Computed values

- MgCu₉Sn₂ in P4̄m2, no. 115: r²SCAN, quasi-harmonic to first order mean linear thermal expansion at 300 K by r2SCAN 19.7 10⁻⁶/K, mean Grüneisen parameter at 300 K by r2SCAN 2.46, thermal pressure coefficient at 300 K by r2SCAN 7.04 MPa/K
- ZnSi₂(101̄5) surface in P6₃/mmc, no. 194: r²SCAN+D4 work function 4.28 eV
- Sr₃BN₃ in P4/mmm, no. 123: DFT (r2SCAN) density 4.27 g/cm³, energy above competing phases -38 meV/atom, cohesive energy 4.82 eV/atom
- Cs₄Mg₇In₂Sn₂Sb₁₂ in P23, no. 195: r²SCAN+rVV10 volume 34.6 Å³ per atom
- CaB2O4 in C2/c, temperature: 300: hybrid DFT (HSE06) share of the heat-carrying phonons' scattering that is by four-phonon collisions at 300 K by the Boltzmann equation in HSE06 15.5 %, free path beyond which half of the heat is carried at 300 K by the Boltzmann equation in HSE06 4.3 nm
- paracostibite (cobalt antimony sulfide), (001) face, no spin: DFT (r2SCAN) ionization potential 5.29 eV
- lutetia(011̄2) surface in R3̄c, no. 167: DFT (r2SCAN) surface energy 1.34 J/m²
- W₃MoAl₄B₄ in Amm2, no. 38: DFT (r2SCAN) shear modulus 160 GPa, Young's modulus 392 GPa
- SrWO₂N in Pmma, no. 51: DFT (r2SCAN) calculated band gap 0.00 eV
- Ca3WN3 in Cmcm: DFT (r2SCAN) root-mean-square Fermi velocity 2.36 10⁵ m/s, plasma frequency along a 1.40 eV, plasma frequency along b 1.21 eV, plasma frequency along c 2.42 eV
- Fr₂CsH₃ in Cmcm, no. 63: r²SCAN, harmonic highest phonon at Γ without the LO shift by r2SCAN 639 cm⁻¹, lowest optical phonon at Γ (negative if imaginary) by r2SCAN 18 cm⁻¹, top of the phonon spectrum by r2SCAN 708 cm⁻¹, lowest phonon among the waves that double the cell (negative if imaginary) by r2SCAN -4 cm⁻¹
- potassium cuprate(III) in Cmcm, no. 63, temperature: 300: r²SCAN+U lattice thermal conductivity in its best direction at 300 K by the Boltzmann equation in r2SCAN+U 13.32 W/(m K), mean lattice thermal conductivity with one isotope of each element at 300 K by the Boltzmann equation in r2SCAN+U 6.34 W/(m K), share of the heat-carrying phonons' scattering that is by four-phonon collisions at 300 K by the Boltzmann equation in r2SCAN+U 14.8 %, free path beyond which half of the heat is carried at 300 K by the Boltzmann equation in r2SCAN+U 8.3 nm, lattice thermal conductivity along a at 300 K by the Boltzmann equation in r2SCAN+U 2.09 W/(m K), lattice thermal conductivity along b at 300 K by the Boltzmann equation in r2SCAN+U 3.36 W/(m K)
- InAl₄N₅(130) surface in I4̄, no. 82: r²SCAN+rVV10 surface energy 3.03 J/m²
- Y2Ge2O7 in C2/m: r²SCAN+rVV10 volume 14.0 Å³ per atom [experiment: Y2Ge2O7 (P41212): volume = 13.02 Å³/atom (diffraction)]
- LiZn₅N₄ in P4̄2m, no. 111, wavelength: 633, thickness: 10: r²SCAN, from the optical spectrum plasma energy of the free electrons 3.09 eV
- Y₃N₂ in R3̄m, no. 166: r²SCAN+rVV10 ratio of the second-greatest to the greatest of the three principal plasma energies 1, share of sunlight that a flat surface absorbs 61 %, transmittance of daylight through a film 10 nm thick 61 %, plasmonic quality −ε1/ε2 at 1064 nm 0.32, reflectance at 1064 nm 60 %, contrast of the reflectance between polarisations at 1064 nm 5 points
- Ga₃SiAs₃(415̄0) surface in R3, no. 146: DFT (r2SCAN) surface energy 0.80 J/m²
- LiHg2 in P6222, (11-21) surface: DFT (r2SCAN) surface energy 0.46 J/m²
- Ti₃TaRe₄ in Im3̄m, no. 229: r²SCAN, with independent particles film's extinction coefficient k at 365 nm 2.64, film's refractive index n at 365 nm 4.14
- Li₅AgSb₂(100) surface in P4̄m2, no. 115: DFT (r2SCAN) surface energy 0.56 J/m²
- La4As3 in I-43d: anisotropic Eliashberg theory in PBEsol superconducting temperature by anisotropic Eliashberg theory 4.2 K [experiment: superconducting temperature = 0.65 K (anti-Th3P4 type)]
- Ni₃Be₂Si in P3̄m1, no. 164: DFT (r2SCAN) bulk modulus 208 GPa
- Sr₂Mg₂Ta₃Fe₂Ni₂Sb₃As₂S₂ in I4̄m2, no. 119: DFT (r2SCAN) net moment 0.00 μB per atom
- Mg₂CdB₂ in R3̄m, no. 166: r²SCAN+rVV10 bulk modulus 89 GPa
- ZrTeSe₂ in Pnma, no. 62, carriers: both: HSE06 with spin-orbit coupling where it matters, at 300 K density-of-states mass of the electrons in HSE06 1.47 mₑ, density-of-states mass of the holes in HSE06 1.09 mₑ
- LaMnO3 in Pnma: hybrid DFT (HSE06) net moment 0.00 μB per atom
- Rb₆MnInO₆ in P2₁, no. 4, temperature: 300: Boltzmann equation in r²SCAN+U mean width of the phonons, as a share of their frequency, at 300 K by the Boltzmann equation in r2SCAN+U 5.94 %, share of the lattice thermal conductivity that is tunnelling between modes at 300 K by the Boltzmann equation in r2SCAN+U 42.14 %
- KNa₂Pb₃Mg₃In₃Se₁₂ in Imma, no. 74, no spin: DFT (r2SCAN) density 5.77 g/cm³, cohesive energy 3.25 eV/atom
- K5(O2)Br3 in C2/m: hybrid DFT (HSE06) calculated least direct gap 3.41 eV
- Sc₂SeS₂(010) surface in Immm, no. 71: DFT (r2SCAN) surface energy 0.45 J/m²
- In₂Ga₃O₆N in P6₃mc, no. 186: DFT (r2SCAN) shear modulus 85 GPa, Young's modulus 222 GPa
- Ge₃Si in P4̄m2, no. 115: PBEsol, with HSE06's band energies weighted hole mobility, the mobility times the density-of-states mass to the power 3/2 360 cm²/(V s), hole mobility in the basal plane, where the crystal is tetragonal, trigonal or hexagonal 1900 cm²/(V s)